{"formula": "La₄PTeS₂", "sg": "P2/m", "xc": "r2SCAN+rVV10", "bulk modulus [GPa]": 76}
{"formula": "zirconolite (CaZrTi₂O₇)", "sg": "C2/c", "xc": "r2SCAN", "electron mass (along a) [m_e]": 2.8, "electron mass (along b) [m_e]": 6.1, "electron mass (normal to the ab plane) [m_e]": 44}
{"formula": "Ca₂Au₁₅Sn₂", "sg": "R3̄m", "xc": "r2SCAN", "nearest neighbours (Au–Au) [Å]": 2.76, "nearest neighbours (Sn–Sn) [Å]": 2.86, "nearest neighbours (Ca–Au) [Å]": 3.24}
{"formula": "Pb4Ga4GeS12", "sg": "P-421c", "xc": "r2SCAN", "distance to the next valence band [eV]": 0.00}
{"formula": "K₂ZnBr₄", "sg": "P2₁/m", "xc": "r2SCAN+rVV10", "elastic constant (C46) [GPa]": -0.7}
{"formula": "C₁₇H₁₆O₄", "sg": "P1", "xc": "r2SCAN+rVV10 shifted to the HSE06 gap", "refractive index at long wavelengths": 1.76, "electronic permittivity": 3.10, "refractive index at 589 nm": 1.81, "birefringence at long wavelengths": 0.184, "birefringence at 589 nm": 0.200, "Abbe number": 22}
{"formula": "K2Hg3V2O8(OH)2", "sg": "C2/m", "xc": "r2SCAN", "quadrupole coupling size (V) [MHz]": 4.91, "highest NQR line (V) [MHz]": 1.04, "field gradient Vzz (H) [×10²¹ V/m²]": 2.83, "field gradient's asymmetry (H)": 0.11, "quadrupole coupling size (H) [MHz]": 0.196, "highest NQR line (H) [MHz]": 0.153}
{"formula": "C₂₆H₃₉Cl₂N₂O₄Y", "sg": "C2", "xc": "r2SCAN+rVV10", "gap slope with pressure [meV/GPa]": -62.2, "calculated gap slope with log volume [eV]": 0.73, "calculated least direct gap slope with log volume [eV]": 0.53, "hydrostatic bulk modulus [GPa]": 11.8}
{"formula": "Ag₁₅In₄Sb", "sg": "P4/mmm", "xc": "r2SCAN", "electrons per atom (filled shells, Sb 5s)": 1.8, "band centre from the Fermi level (filled shells, Sb 5s) [eV]": -9.39, "electrons per atom (filled shells, Sb 5p)": 3.8, "band centre from the Fermi level (filled shells, Sb 5p) [eV]": -3.42}
{"formula": "Yb₂(C₂O₄)(HPO₃)₂·4H₂O", "sg": "P1̄", "xc": "HSE06", "calculated band gap [eV]": 4.7}
{"formula": "YIrCu", "sg": "Imma", "xc": "r2SCAN", "reflectance (450 nm) [%]": 57, "reflectance (550 nm) [%]": 59, "reflectance (633 nm) [%]": 59, "reflectance (650 nm) [%]": 59}
{"formula": "AlAsS3", "sg": "C2/m", "xc": "r2SCAN+rVV10", "mean electron mass [electron masses]": 0.38}
{"formula": "Mn(NH₃)₂F₂", "sg": "C2/m", "xc": "r2SCAN+U+rVV10", "nearest neighbours (N–H) [Å]": 1.01, "nearest neighbours (H–F) [Å]": 1.89, "nearest neighbours (Mn–F) [Å]": 2.17}
{"formula": "WCr₄Pt", "sg": "F4̄3m", "xc": "r2SCAN", "hydrostatic bulk modulus [GPa]": 192}
{"formula": "Ba₂AmTaO₆", "sg": "R3̄", "xc": "r2SCAN", "energy above hull [meV/atom]": 0.0, "cohesive energy [eV/atom]": 6.40, "density [g/cm³]": 8.41, "formation energy with spin-orbit coupling [eV/atom]": -3.280}
{"formula": "ReNCl₄", "sg": "I4", "xc": "r2SCAN+rVV10", "shear modulus [GPa]": 11.7, "Young's modulus [GPa]": 28.5, "Poisson ratio": 0.22, "density [g/cm³]": 4.20, "hydrostatic bulk modulus [GPa]": 15.5, "universal anisotropy index": 1.5}
{"formula": "K₂SrPbF₈", "sg": "P2/m", "xc": "r2SCAN", "electron mass (along a) [m_e]": 1.0, "electron mass (normal to the ab plane) [m_e]": 2.0, "electron mass (along b) [m_e]": 2.2}
{"formula": "CuC10N2H6I4Br2", "sg": "P-1", "xc": "r2SCAN+rVV10", "electron mass (at 13° from the normal to the bc plane) [m_e]": 5.9, "electron mass (at 20° from b) [m_e]": 16, "electron mass (at 18° from [01−1]) [m_e]": 26}
{"formula": "Nb3V5Ir4B8", "sg": "Pm", "xc": "r2SCAN", "volume [Å³ per atom]": 11}
{"formula": "Li₄P₂O₇", "sg": "P2₁/c", "xc": "r2SCAN", "elastic constant (C46) [GPa]": -2.8}
{"formula": "C₁₀H₁₂ClF₆N₄OPPtS", "sg": "P1̄", "xc": "r2SCAN+rVV10", "energy above hull [meV/atom]": 243, "cohesive energy [eV/atom]": 4.63, "density [g/cm³]": 2.52, "formation energy with spin-orbit coupling [eV/atom]": -0.669}
{"formula": "Sc₂Pd₃Au₂", "sg": "C2/m", "xc": "r2SCAN", "calculated band gap with spin-orbit coupling [eV]": 0.00}
{"formula": "Ba₂Ce₃O₈", "sg": "C2/m", "xc": "r2SCAN shifted to the HSE06 gap", "onset of direct absorption at 1 per μm [eV]": 4.45, "calculated onset above band gap [eV]": 0.15, "onset of direct absorption at 10 per μm [eV]": 4.59, "direct absorption at 589 nm [per μm]": 0.00, "efficiency of an ideal solar cell 0.5 μm thick by direct absorption [%]": 0.0}
{"formula": "Sr₂IrAu₃Sn₄", "sg": "P4̄m2", "xc": "r2SCAN", "electrons per atom (filled shells, Sn 5p)": 3.1, "band centre from the Fermi level (filled shells, Sn 5p) [eV]": -3.26}
{"formula": "HgZnF5", "sg": "C2/c", "xc": "r2SCAN", "electrons per atom (filled shells, Hg 5d)": 9.6, "band centre from the Fermi level (filled shells, Hg 5d) [eV]": -4.44, "electrons per atom (filled shells, Zn 3d)": 9.8, "band centre from the Fermi level (filled shells, Zn 3d) [eV]": -3.90, "electrons per atom (filled shells, F 2p)": 5.7, "band centre from the Fermi level (filled shells, F 2p) [eV]": -2.55}
{"formula": "ordered Mg₂.₅Zn₀.₅Sn₂", "sg": "P4/mmm", "xc": "r2SCAN", "permittivity at 633 nm (ε1)": -20, "permittivity at 633 nm (ε2)": 9.9}
{"formula": "Sr₃Pt₄Ge₄", "sg": "Immm", "xc": "r2SCAN", "electrons per atom (filled shells, Pt 5d)": 9.2, "band centre from the Fermi level (filled shells, Pt 5d) [eV]": -3.49, "electrons per atom (filled shells, Ge 4s)": 1.5, "band centre from the Fermi level (filled shells, Ge 4s) [eV]": -8.94, "electrons per atom (filled shells, Ge 4p)": 3.1, "band centre from the Fermi level (filled shells, Ge 4p) [eV]": -3.27}
{"formula": "C11H7ClO3", "sg": "P-1", "xc": "HSE06", "calculated band gap [eV]": 3.1}
{"formula": "2H delafossite CuAlO₂", "xc": "r2SCAN", "field gradient Vzz (Cu) [×10²¹ V/m²]": -7.53, "field gradient's asymmetry (Cu)": 0.00, "quadrupole coupling size (Cu) [MHz]": 40.0, "highest NQR line (Cu) [MHz]": 20.0, "field gradient Vzz (Al) [×10²¹ V/m²]": 0.97, "field gradient's asymmetry (Al)": 0.00, "expt.": "CuAlO2 (R-3m): quadrupole coupling = 56.24 MHz (for Cu, for ⁶³Cu, at 298 K, by nuclear quadrupole resonance)"}
{"formula": "YPdAl₁₁", "sg": "C2/m", "xc": "r2SCAN", "electrons per atom (filled shells, Y 4d)": 2.2, "band centre from the Fermi level (filled shells, Y 4d) [eV]": -2.61, "electrons per atom (filled shells, Pd 4d)": 9.3, "band centre from the Fermi level (filled shells, Pd 4d) [eV]": -4.73, "electrons per atom (filled shells, Al 3p)": 2.1, "band centre from the Fermi level (filled shells, Al 3p) [eV]": -4.41}
{"formula": "Cs2ReO3Cl3", "sg": "Pnma", "xc": "r2SCAN+rVV10 shifted to the HSE06 gap", "refractive index at long wavelengths": 1.86, "electronic permittivity": 3.46, "refractive index at 589 nm": 1.91, "birefringence at long wavelengths": 0.131, "birefringence at 589 nm": 0.158, "Abbe number": 21}
{"formula": "Na₄U₃NpN₈", "sg": "R3̄m", "xc": "r2SCAN shifted to the HSE06 gap", "calculated onset above band gap [eV]": 0.04, "onset of direct absorption at 10 per μm [eV]": 2.39, "direct absorption at 589 nm [per μm]": 0.57, "efficiency of an ideal solar cell 0.5 μm thick by direct absorption [%]": 19.8}